DFT results

MgIn₂Te₂O₁₀ (P4₂/mnm)
functional: HSE06+D3
atomic volume: 12 A^3/atom

kesterite-type copper zinc germanium sulfide
functional: HSE06+D3
enthalpy of formation: -0.6 eV/atom

Pt3Sn/Ag(111) at +1.5% strain, 110 °C
functional: PBE
energy of the most favorable exchange with the second layer: 0.22 eV
M-CO stretch of top-site CO: 447 cm⁻¹
atop CO C-O stretch: 2047 cm⁻¹

Ta2S (P4/nmm)
functional: DFT-r2SCAN
atomic volume: 17 A^3/atom
observed: Ta2S (Pbcm): volume = 17.35 Å³/atom (diffraction)